DFT results

AlN (F-43m) by PBE -> static relative permittivity 8.4; vs expt.: AlN (F-43m): static permittivity = 8.07 (film, from the ellipsometric dielectric function)
HfZrCrN3 (P3m1) by WC -> magnetic moment 0.00 Bohr magnetons per atom
In2GaN3 (P3m1), +1.5% shear strain between [1-100] and [0001] by LDA -> mean NN distance 2.027 Å, shortest In nearest-neighbour distance 2.099 Å, longest center-to-vertex distance in the In coordination polyhedron 2.157 Å
WMoO6 (Amm2), +1.2% [100]/[010] shear strain by PBE -> computed band gap E_g 1.55 eV
ThTi2O6 (C2/c), -0.5% uniaxial strain along [010] by r2SCAN+rVV10 -> effective mass of electrons 2.92 mₑ
Tl2ZnZrS4 (C2/m), +3% biaxial strain in the (001) plane, other dimensions held by PBE -> effective mass of electrons 0.61 mₑ
CdZn2OTe2 (Cm) by r2SCAN -> density of states within about 0.2 eV of the Fermi energy 0.040 states/eV per atom
InAl3P2As2 (Pmm2), -0.8% uniaxial deformation along [100] by r2SCAN -> direction-averaged hole mass m_h (harmonic mean) 0.293 mₑ, energy difference ΔE with respect to the unstrained lattice 0.546 meV/atom, uniaxial stress σ (positive in tension) -0.947 GPa
ZrTa3Si4 (Pm) by SCAN -> computed band gap E_g 0.00 eV
Ga4Se3S (P3m1), +3.6% [11-20]/[0001] shear strain by LDA -> direction-averaged hole mass m_h (harmonic mean) 0.262 mₑ
AlBNAs (R3m) by r2SCAN -> density of states within about 0.2 eV of the Fermi energy 0.140 states/eV per atom
PbGeS2Se2, sheet, +0.8% biaxial strain in its plane by PET-MAD-S 1.6 (machine-learned potential) -> energy difference ΔE with respect to the unstrained lattice 1.348 meV/atom, average in-plane stress σ_2D (+ tensile, − compressive) 0.671 N/m